1. Ti₂CuAl (P2₁/m), -1.2% [100] uniaxial strain: r2SCAN volume 15.1 Å³/atom
2. A15 Ta₃Au (Pm3̄n): CHGNet 0.3.0 (machine-learned potential) volume 18.0 Å³/atom [lab value: volume = 17.78 Å³/atom (diffraction)]
3. MnBiO₄ (I4₁/amd), spin-parallel state: TASK largest spin moment on one atom 2.115 μB
4. ordered Cd₀.₂₅Zn₀.₇₅O (P4̄m2): MACE-MPA-0 (machine-learned potential) bulk modulus 115 GPa